r2SCAN+rVV10 run on NaLiNi3Ga5 [P4/nmm] finished: V/N = 13.7 Å^3/atom
r2SCAN run on Ca2O10RbRe2Tl [P4/nmm] finished: V/N = 18.9 Å^3/atom
r2SCAN+rVV10 run on Bi2CdO4 [C2/m] finished: V/N = 16.9 Å^3/atom; vs experimental value: Bi2CdO4 (I41/amd): volume = 17.49 Å³/atom (293 K, diffraction)
r2SCAN run on Hg3Mo4Nb4Pd [C2/m] finished: V/N = 17.6 Å^3/atom
r2SCAN+rVV10 run on La2Se3 [Pnma] finished: V/N = 28.0 Å^3/atom
r2SCAN run on Cu14H16Ni15Ti [P4] finished: V/N = 8.0 Å^3/atom
HSE06 run on O5Si2Tl2 [Fm-3m] finished: V/N = 21.3 Å^3/atom
r2SCAN+rVV10 run on Ba5PtSe4 [I4/m] finished: V/N = 35.3 Å^3/atom
HSE06 run on La2W3O12 [Pbcn] finished: V/N = 24.0 Å^3/atom
BEEF-vdW run on Ge6PdSc2 [Cmce] finished: V/N = 19.1 Å^3/atom
r2SCAN run on Ga3O6Rh [C2/m] finished: V/N = 10.8 Å^3/atom
r2SCAN run on Ga33O47 [Pm] finished: V/N = 10.9 Å^3/atom
r2SCAN run on AlLi3O3 [C2221] finished: V/N = 9.1 Å^3/atom
r2SCAN+rVV10 run on LiMg2Hg2AlS6 [P1] finished: V/N = 22.4 Å^3/atom
r2SCAN+rVV10 run on ClLaO12Sb4Tl2 [R-3] finished: V/N = 16.4 Å^3/atom
r2SCAN run on Mg2Ni3Cu [R-3m] finished: V/N = 13.1 Å^3/atom
BEEF-vdW run on Ti2Fe4AlSb [P4/mmm] finished: V/N = 13.0 Å^3/atom
r2SCAN run on YIn7O12 [R-3] finished: V/N = 13.0 Å^3/atom
r2SCAN run on AgLaO7Ta2 [Imma] finished: V/N = 13.4 Å^3/atom
r2SCAN run on yavapaiite-type BaO8P2Sn finished: V/N = 14.2 Å^3/atom; vs experimental value: volume = 14.13 Å³/atom (293 K, diffraction)
r2SCAN run on Ge3SiTi4 [P21/m] finished: V/N = 15.6 Å^3/atom
HSE06 run on Cu2HgS3SnTe [Cm] finished: V/N = 23.6 Å^3/atom
rev-vdW-DF2 run on InO [I4/mmm] finished: V/N = 18.5 Å^3/atom
r2SCAN run on Pt2Si3 [P21/c] finished: V/N = 16.0 Å^3/atom